At the DFT (PBEsol) level, scheelite-type HfGeO₄ (+1.5% (001) biaxial strain) shows an atomic volume of 10 Å3/atom. Experimentally, unstrained HfGeO4 (I41/a) has a volume of 10.34 Å³/atom (diffraction). According to DFT (PBE), tetragonal ordered Mg₀.₅Zn₂.₅Sb₂ (space group P-42m, #111) has an atomic volume of 26 Å3/atom. According to PBE+U, monoclinic F9 Fe2 Sr2 (space group P2₁, #4) has an atomic volume of 15 Å3/atom. According to PET-MAD-S 1.6 (machine-learned potential), V3GeTe5Se (space group Fmm2) has an atomic volume of 21 Å3/atom.